vacancy-ordered double perovskite Cs2PtCl6 / DFT-LDA / electron effective mass 0.78 m_e
Cd2AsCl (R-3m, rhombohedral) / r2SCAN meta-GGA / volume 23.7 Å³/atom
europium cadmium phosphide EuCd2P2 (P-3m1, trigonal), at a pressure of 6 GPa / DFT (PBEsol) / volume 20.4 Å³/atom
Co2HfGa2 (I4/mmm) / TPSS / density of states within about 0.2 eV of the Fermi level 0.490 states/eV per atom
cubic SrSnO3 (Pm-3m), +2% uniaxial strain along [111] / PET-OMat-S+D3(BJ) (machine-learned potential) / volume 13.8 Å³/atom [measured: unstrained SrSnO3 (Pnma): volume 13.07 Å³/atom (diffraction)]
fluorite-type PtSn2 (Fm-3m, cubic) / DFT (PBEsol) / volume 22.4 Å³/atom [measured: volume 22.25 Å³/atom (diffraction)]
manganese cadmium gallium carbide Mn6CdGaC2 (P4/mmm, tetragonal) / SevenNet-0 (machine-learned potential) (remark: without LO-TO splitting) / highest zone-center phonon 606 cm-1
NbW3S8 (P-6m2), -1.2% biaxial strain in the (0001) plane / PBE+D3(BJ) / strain normal to the (0001) plane 0.337 %
hafnium titanium nitride HfTi2N3 (P-3m1, trigonal) / MACE-MPA-0 (machine-learned potential) / lowest optical phonon at the zone centre (negative if imaginary) 117.5 cm⁻¹
hafnium tin oxide HfSnO4 (P-4m2, tetragonal) / DFT (PBE) / volume 11.6 Å³/atom
WMoSe2Te2 (P3m1, trigonal), under biaxial strain of +2.25% in the (0001) plane / RPBE / computed smallest direct gap 0.243 eV
lanthanum lutetium oxide LaLuO3 (Pnma, orthorhombic), under biaxial strain of -0.8% in the (010) plane / DFT (PBEsol) / lattice constant a 5.932 Å / lattice constant b 8.399 Å / lattice constant c 5.737 Å / density 8.409 g/cm³ / mean distance to the nearest neighbour 2.223 Å / shortest distance from La to its first shell of neighbours 2.347 Å
Co2PtAl intermetallic (Pmmm, orthorhombic) / DFT-LDA / magnetic moment 0.55 μB/atom
SnSi5C3Ge3 (P3m1, trigonal), uniaxial strain ε = +0.5% along [0001] / DFT (PBE) / lattice constant a 3.581 Å / lattice constant c 18.12 Å / density 4.232 g/cm³ / mean distance to the nearest neighbour 2.085 Å / shortest distance from C to its first shell of neighbours 1.895 Å / longest distance from C to its first shell of neighbours 2.139 Å
Hg2SSe (P3m1), +2% biaxial strain in the (0001) plane / DFT (PBE) / volume 29.4 Å³/atom
Ge3Si3N8 (Pm, monoclinic), under biaxial strain of -1.2% in the (100) plane / DFT (PBE) / longest distance from Si to its first shell of neighbours 1.771 Å / strain normal to the (100) plane 0.981 %